First-principles data

At the r²SCAN+rVV10 level, HfSSe [P2₁/m, No. 11] shows a volume of 24.0 Å³/atom.

According to GGA-PBEsol, Cu₂S [Pn-3m, No. 224] has a lowest optical phonon at the zone centre (negative if imaginary) of -40.43 cm⁻¹.

In the lab, GaCuS2 (I-42d) shows a density of 4.35 g/cm³ (chalcopyrite) and a = 5.355, c = 10.485 Å. At the r²SCAN level, chalcopyrite GaCuS₂ shows a density of 4.407 g/cm³, a mean distance to the nearest neighbour of 2.294 Å, a lattice constant a of 5.320 Å, a lattice constant c of 10.51 Å and a mean distance from Cu to its 4 nearest neighbours of 2.294 Å.

According to GGA-PBEsol, ZnSnPb₂Se₄ [Pm, No. 6] (remark: without LO-TO splitting) has a highest zone-center phonon of 206 cm-1.

According to SevenNet-l3i5 (machine-learned potential), WC-type NbN [P-6m2, No. 187] (+3% shear strain between [11-20] and [1-100]) has a lowest optical phonon at the zone centre (negative if imaginary) of 433.2 cm⁻¹.

At the GGA-PBEsol level, Sn3PbS8 [R-3] shows a shear modulus (Hill average) of 5.00 GPa, a Young's modulus (Hill average) of 14.45 GPa, a highest zone-centre vibration of the computed cell of 460.6 cm⁻¹, a Poisson's ratio (Hill average) of 0.445, a longitudinal speed of sound in a polycrystal of 3.371 km/s and a transverse speed of sound in a polycrystal of 1.064 km/s.

At the r²SCAN level, NbVO₅ [P4/nmm, No. 129] (remark: doubtful) shows an electron effective mass of 1.55 m_e.

In the lab, BeO (P63mc) at ambient pressure shows a volume of 6.90 Å³/atom (diffraction). According to GGA-PBEsol, zincblende BeO (at 2 GPa) has a volume of 6.8 Å³/atom.

At the GGA-PBEsol level, Mg₄SSeTe₂ [P3m1, No. 156] shows a hole mass (harmonic mean over directions) of 0.505 m_e, a shear modulus (Hill average) of 12.44 GPa, a Young's modulus (Hill average) of 33.97 GPa, an elastic constant C11 of 60.75 GPa and an elastic constant C12 of 34.61 GPa.

At the r²SCAN level, Y2CrN [R-3m] (-1.5% biaxial strain in the (0001) plane) shows a density of states within about 0.2 eV of the Fermi level of 0.520 states/eV per atom, a mean Fermi velocity of 3.300 10⁵ m/s, a spin polarisation near the Fermi level of 13.75 %, a largest spin moment on one atom of 4.127 μB, an energy relative to the unstrained cell of 5.586 meV/atom and a mean in-plane stress, positive in tension of -3.042 GPa.

At the HSE level, Zr₂HfC₃ [P3m1, No. 156] (-1.6% biaxial strain in the (0001) plane) (remark: without LO-TO splitting) shows a highest zone-center phonon of 702 cm-1.

According to rVV10, Se₂S [C2, No. 5] (-0.5% biaxial strain in the (010) plane) (remark: doubtful: it relaxed to a cell whose proportions differ from the given one's by over 8%) has a lowest optical phonon at the zone centre (negative if imaginary) of 118.2 cm⁻¹.

At the DD-RSH-CAM level, SnGaO₃ [P-31m, No. 162] shows a calculated band gap of 3.64 eV.

At the PET-OMAD-S (machine-learned potential) level, HgMgS₂ [I4₁/amd, No. 141] shows an elastic constant C44 of 28.99 GPa, a Poisson's ratio (Hill average) of 0.295, a longitudinal speed of sound in a polycrystal of 4.330 km/s, a transverse speed of sound in a polycrystal of 2.335 km/s and an elastic Debye temperature of 290.1 K.

In experiments on unstrained Te (P3121), the volume is 33.99 Å³/atom (diffraction). According to r²SCAN, Te [P3₁21, No. 152] (-0.5% uniaxial strain along [0001]) has a volume of 36.5 Å³/atom.

At the HSE level, Ga₂STe₂ [Cc, No. 9] shows a calculated band gap of 2.34 eV.